Within r²SCAN, monoclinic Ho2CrO6 (space group C2/c, no. 15) is found to have a volume of 12.0 Å³ per atom.
Ba2NH (space group R-3m) was studied in r²SCAN, where its formation energy equals -0.67 eV per atom.
monoclinic CeFeSi2 (space group P2_1/m, no. 11) was studied in r²SCAN, where its largest atomic moment equals 1.34 μB, its magnetisation equals 0.00 T, its size of the spin polarisation at Fermi level equals 0.0 % and its lead of parallel spins over the best other order equals -169.6 meV per magnetic atom.
Within r2SCAN+rVV10, tetragonal BeV2O6 (space group I-42d, no. 122) is found to have a net magnetic moment of 0.00 μB per atom.
orthorhombic LuSCl (space group Pbcn, no. 60) was studied in r2SCAN+D4, where its net magnetic moment equals 0.00 μB per atom.
cubic tin(II) tungstate was studied in an independent-particle absorption spectrum (r2SCAN+rVV10, shifted to HSE06's gap), where its birefringence at 589 nm equals 0.000, its refractive index at 589 nm equals 2.18 and its calculated height of the onset of absorption above the band gap equals 0.02 eV.
Within r²SCAN, BiCdO2Cl (space group P21/m) is found to have a net magnetic moment of 0.00 μB per atom.
orthorhombic YB3O6 (yttrium metaborate) (space group Ibam, no. 72) was studied in r²SCAN, where its electronic permittivity equals 3.06, its lowest optical vibration at Γ equals 53 cm⁻¹ and its highest vibration at Γ, with the longitudinal shift equals 1544 cm⁻¹.
NiAs-type CuSn (space group P63/mmc) was studied in r²SCAN, where its phonon-limited resistivity at 300 K along the best direction in r2SCAN equals 5.44 μΩ cm, its ratio of the highest to the lowest resistivity by direction in r2SCAN equals 1.33, its phonon-limited resistivity at 77 K by Ziman's formula in r2SCAN equals 1.16 μΩ cm, its rise of the phonon-limited resistivity with temperature at 300 K in r2SCAN equals 0.348 % per K, its Drude lifetime of the electrons at 300 K in r2SCAN equals 12.1 fs and its plasma energy in r2SCAN equals 8.26 eV.
Within r2SCAN+rVV10, hexagonal CsAs4O6Br (space group P6/mmm, no. 191) is found to have a density of 4.44 g/cm³, an energy above competing phases of -34 meV/atom and a cohesive energy of 4.09 eV/atom.
Within r2SCAN+rVV10, rhombohedral CuAu3S2 (space group R-3m, no. 166) is found to have a hole mass in the heaviest direction of 1.85 mₑ, a holes' distance to the next band at their edge of 0.08 eV, an electrons' least distance to the next band, among the states near their edge of 0.00 eV and a holes' least distance to the next band, among the states near their edge of 0.00 eV.
Bi4HgS2I2 (space group C2/m) was studied in r2SCAN+D4, where its net magnetic moment equals 0.00 μB per atom.
BaCN2 (space group Pnnm) was studied in r²SCAN, where its density equals 3.80 g/cm³, its energy above competing phases equals -436 meV/atom and its cohesive energy equals 5.75 eV/atom. In the lab, BaCN2 (orthorhombic, Pn21a or Pnma) shows a density of 3.11 g/cm³ (single crystal, X-ray density, X-ray diffraction).
Within r²SCAN, orthorhombic ZrMnSi (space group Pnma, no. 62) is found to have a net magnetic moment of 0.00 μB per atom.
Within r²SCAN, tetragonal BaSnBr2F2 (space group P4mm, no. 99) is found to have a calculated least direct gap of 3.22 eV.
hexagonal ScNbGaC (space group P6_3mc, no. 186) was studied in PBEsol, at 300 K with vibrations, where its volume at 300 K with vibrations by PBEsol equals 15.22 Å³ per atom.
ilmenite-type lithium metaniobate was studied in HSE, where its calculated band gap equals 5.50 eV. When LiNbO3 (R3c) is measured, the optical gap is 3.72 eV (single crystal, nominally pure, congruent composition (Li-deficient), optical transmission edge).
rhombohedral La2ThB6C3 (space group R-3m, no. 166) was studied in r2SCAN+rVV10, where its highest plasma frequency of any direction equals 4.34 eV and its difference between the highest and the lowest plasma frequency equals 1.13 eV.
HfAu4 (space group P21/m) was studied in r²SCAN, where its formation energy equals -0.43 eV per atom.
orthorhombic TlAsS4 (space group Pnc2, no. 30) was studied in rev-vdW-DF2, where its density equals 4.94 g/cm³ and its energy above competing phases equals 107 meV/atom.
Within r2SCAN+rVV10, for one domain at 0 K, tetragonal LiTlCl4 (space group I-4, no. 82) is found to have a size of the longitudinal piezoelectric coefficient d along c of 0.0 pC/N.
Within phonons at Γ and the response to a field (r2SCAN), Rb2CuTaS4 (space group Fddd) (temperature: 300, bands: hse06, carriers: holes, doping: 19) is found to have a static permittivity, as AMSET was given it of 7.8 and a polar phonon's effective energy of 13 meV.
tetragonal K2TeCl4 (space group I4/mmm, no. 139) was studied in r²SCAN, where its net magnetic moment equals 0.00 μB per atom.
rhombohedral BiAlO3 (space group R3m, no. 160) was studied in r²SCAN, where its density equals 8.41 g/cm³, its energy above competing phases equals 56 meV/atom and its cohesive energy equals 5.14 eV/atom. Experiment gives BiAlO3 (perovskite, R3c) a density of 8.201 g/cm³ (from unit-cell volume).
Within r2SCAN+U, hexagonal CoO (cobaltous oxide) (space group P6_3/mmc, no. 194) is found to have a volume of 9.7 Å³ per atom. When CoO (Fm-3m) is measured, the volume is 9.65 Å³/atom (diffraction).
Within PBEsol, for the best-conducting or the mean polarisation, SrAuZn (space group P-6m2) (wavelength: 633, thickness: 10) is found to have an energy of the lowest plasmon for the best-conducting or the mean polarisation of 3.97 eV.
SrB2S4 (space group I422) was studied in HSE, where its calculated band gap equals 3.50 eV.
hexagonal LuNbB4 (space group P6/mmm, no. 191) was studied in r²SCAN, where its volume equals 10.0 Å³ per atom.
Within r2SCAN+rVV10, hexagonal BaAuSb (space group P6_3/mmc, no. 194) is found to have a density of 8.23 g/cm³, an energy above competing phases of -127 meV/atom, a cohesive energy of 4.01 eV/atom and a states at Fermi level of 0.03 per eV per atom.
Li2MnFeO4 (space group I-4m2) was studied in r2SCAN+U, where its volume equals 8.9 Å³ per atom.
Within r²SCAN, wurtzite zinc monosulfide is found to have a net magnetic moment of 0.00 μB per atom.
hexagonal Lu3Si3B2H (space group P-62m, no. 189) was studied in phonons alone in r2SCAN, at 300 K, where its mean free path of electrons at 300 K in r2SCAN equals 6.3 nm.